We ran DFT-LDA on a neutral Sr vacancy in Li4SrBi2 (R-3m) (49-atom cell, from the pure elements) (remark: doubtful: it includes the strain energy of another functional's geometry) and found that its E_form is 3.52 eV.
We ran HSE on vanadium substituting for molybdenum (next to 4 S and 2 Te) in a sheet of ordered MoS1.5Te0.5 (1 in 12) and found that its computed largest spacing between adjacent energy levels near the Fermi level is 1.046 eV, its total spin magnetic moment of the cell is 1 μB and its maximum local spin moment is 0.470 μB.
We ran HSE on carbon substituting for oxygen (CO) (site 2 of 4) in calcium monoaluminate (#11) (1 in 32) and found that its computed largest spacing between adjacent energy levels near the Fermi level is 2.412 eV, its computed gap between the highest occupied and lowest unoccupied levels is 2.412 eV, its total spin magnetic moment of the cell is 2 μB and its maximum local spin moment is 1.036 μB.
We ran vdW-DF-C09 on zinc substituting for aluminum (ZnAl) in LaNiAl (#14) (1 in 8) (remark: doubtful: it includes the strain energy of another functional's geometry) and found that its ΔE_sub is 0.61 eV.
When the (001) surface of V4CuTe8 (F-43m) (16.1 Å film) is calculated with r²SCAN, the surface energy γ is 0.37 J/m².
We ran HSE on Rb5AuO2Te (#123) and found that its volume per atom is 34.3 Å³ per atom.
When a neutral calcium monovacancy (VCa) in Ca3YAu4 (#229) (32-atom cell) is calculated with r2SCAN+rVV10, the average DOS within approximately ±0.4 eV of the Fermi level is 0.615 states/eV per atom.
We ran r2SCAN+rVV10 on titanium substituting for tantalum (TiTa) (site 1 of 4) in ordered Ta1.6Nb0.4C (#2) (1 in 16) (remark: doubtful: it includes the strain energy of another functional's geometry) and found that its ΔE_sub is -0.22 eV.
When molybdenum substituting for tungsten (MoW) (next to 4 Ta and 4 W) in Ta2W5 (#166) (1 in 20) is calculated with HISS, the average DOS within approximately ±0.4 eV of the Fermi level is 0.309 states/eV per atom.
We ran WC on tin substituting for aluminum (SnAl) (site 1 of 3) in Co4CuAl5 (#123) (10% Sn) and found that its average DOS within approximately ±0.4 eV of the Fermi level is 0.498 states/eV per atom.
We ran DFT-LDA on In substituting for Sc (site 2 of 2) in Sc2AlN3 (Pmmn) (1 in 16) and found that its computed largest spacing between adjacent energy levels near the Fermi level is 0.503 eV and its computed gap between the highest occupied and lowest unoccupied levels is 0.503 eV.
When Zr2VSi2 (#127) is calculated with MACE-MPA-0 (machine-learned potential), the Hill-averaged shear modulus GH is 78.65 GPa, the Young's modulus E in the Hill approximation is 199.3 GPa, the elastic tensor component C11 is 191.7 GPa, the elastic tensor component C12 is 126.3 GPa, the elastic tensor component C13 is 102.8 GPa and the elastic tensor component C33 is 239.1 GPa.
When iron substituting for nickel (FeNi) (site 1 of 2) in CoPt3Ni2Si6 (#99) (1 in 8) is calculated with GGA-PBEsol, the ΔE_sub is 0.02 eV.
When a La6GaSn2(10-10) slab (#189) (21.2 Å film) is calculated with HSEsol, the computed energy gap is 0.00 eV.
We ran rVV10 on AlSF (P3m1) and found that its directionally averaged hole effective mass (harmonic mean) is 1.890 mₑ.
When Ba2CaWO6 (C2/m) is calculated with HSE, the computed smallest direct gap is 4.329 eV. When Ba2CaWO6 (I4/m) is measured, the band gap is 3.6 eV (powder, diffuse reflectance).
When Pb2Cd6Se4Te3S (#42) is calculated with HSE (remark: doubtful: the cell and its end members may not have kept one structure), the PbCd3Se2Te2–PbCd3Se2S2 mixing energy (Pmm2 endmembers as reference) is -2.792 meV atom⁻¹.
When silicon substituting for germanium (SiGe) (3-fold site) in Ca3Pt2Rh2Ge4 (#12) (1 in 12) is calculated with GGA-PBEsol, the ΔE_sub is -0.19 eV.
We ran r²SCAN on the (010) surface of Ca2YAu2AgIn3 (Amm2) (13.5 Å film) and found that its mean distance to the closest neighbouring atom is 2.917 angstrom, its geometric slab thickness excluding atomic radii is 12.16 angstrom and its shortest interatomic distance is 2.825 angstrom.
We ran HSE on Rb2CdF2Cl2 (#139) and found that its computed energy gap is 5.30 eV.
We ran HSEsol on a Ti2WMoC4(11-20) slab (#160) (7.6 Å film) and found that its computed energy gap is 0.00 eV.
When Ni substituting for Zn in PdAgZnIn (F-43m) (1 in 8) is calculated with GGA-PBEsol (remark: doubtful), the ΔE_sub is 0.51 eV.
We ran GGA-PBEsol on SrCa3Zr4O12 (P-42m) (remark: doubtful: the cell and its end members may not have kept one structure) and found that its SrZrO3–CaZrO3 mixing energy (I4/mcm endmembers as reference) is 1.836 meV atom⁻¹.
We ran GGA-PBEsol on a (100) film of Fe10Si (about 10 Å thick, with Co for the outermost Fe) and found that its average DOS within approximately ±0.2 eV of the Fermi level is 0.925 states/eV per atom, its spin polarisation of the electronic states near the Fermi level is -14.28 % and its maximum local spin moment is 2.777 μB.